Calculated properties

Formula & Symmetry & Case & expt. & Theory & Volume [Å³ per atom] \\
\hline
S3W & No. 191 & - & - & r2SCAN & 27.6 \\
InNSi2 & No. 194 & - & - & PBE & 15.1 \\
HgZnSTe & R3m & at 6 GPa & - & Stillinger-Weber (force field) & 24.7 \\
LiNa5S6 & No. 38 & - & - & PET-OMat-S (machine-learned potential) & 22.0 \\
Fe4Mn & No. 166 & - & - & MEAM (force field) & 11.9 \\
Pd3Pt5Si8 & No. 6 & - & - & PET-OMAD-S (machine-learned potential) & 14.8 \\
NbO4V & No. 109 & ε_[001] = -1.5%, uniaxial & - & PBEsol & 10.7 \\
N6Sc5Y & No. 47 & -2% equibiaxial strain in (001) & - & PBEsol & 11.3 \\
AuLiSb & No. 215 & - & - & PET-OMat-S (machine-learned potential) & 22.7 \\
AlN6Sc3Y2 & No. 12 & - & - & PET-OMAD-S+D3(BJ) (machine-learned potential) & 11.5 \\
Al2O6SrTi & No. 155 & - & - & r2SCAN & 10.1 \\
CdNi2Sr2 & No. 15 & - & - & PBE & 23.9 \\
zincblende BP & - & - & volume = 11.77 Å³/atom (diffraction) & r2SCAN & 11.6 \\
F6TaZr & No. 139 & - & - & MACE-MPA-0 (machine-learned potential) & 19.0 \\
BaO6PbZr2 & No. 25 & -1.5% equibiaxial strain in (100) & - & PBEsol & 14.2 \\
Hf3ZrO8 & I-42m & - & - & PBE & 11.3 \\
Zn2SSe & P3m1 & - & - & Stillinger-Weber (force field) & 21.4 \\
GaN5Sc4 & No. 12 & - & - & PBE & 11.2 \\
O6RuSr2Ti & No. 123 & +2.4% equibiaxial strain in (100) & - & PET-OMat-S (machine-learned potential) & 12.7 \\
Rb2S3 & No. 36 & - & volume = 30.28 Å³/atom (diffraction) & PBE+D4 & 30.2 \\
Cs2SnI6 & Fm-3m & - & volume = 43.67 Å³/atom (293 K, diffraction) & PBEsol & 42.8 \\
CoIr2NiSi4 & No. 6 & - & - & PBE & 13.4 \\
GaInN2 & No. 156 & - & - & r2SCAN & 13.5 \\
As2GaIn2Sb & No. 44 & - & - & PET-OMat-S (machine-learned potential) & 29.7 \\
Al3As2Ga2P3 & No. 160 & - & - & GFN1-xTB (tight binding) & 22.0 \\
A-type Gd2O3 & - & - & Gd2O3 (Ia-3): volume = 15.70 Å³/atom (diffraction) & PBE & 14.5 \\
YSc3GaN5 & R3m & - & - & PET-MAD-S 1.6 (machine-learned potential) & 11.5 \\
In4S3Se & No. 164 & -1% equibiaxial strain in (0001) & - & PBE+D3(BJ) & 26.7 \\
B20 GeRu & No. 198 & under 8 GPa pressure & - & BLYP & 15.0 \\
Si10VW4 & No. 139 & - & - & PBE & 13.5 \\
Fe9Pt2Ge & Cmmm & -0.5% uniaxial strain along [100] & - & PET-OMat-S (machine-learned potential) & 12.7 \\
D03 AlCu3 & - & - & - & LDA & 11.6 \\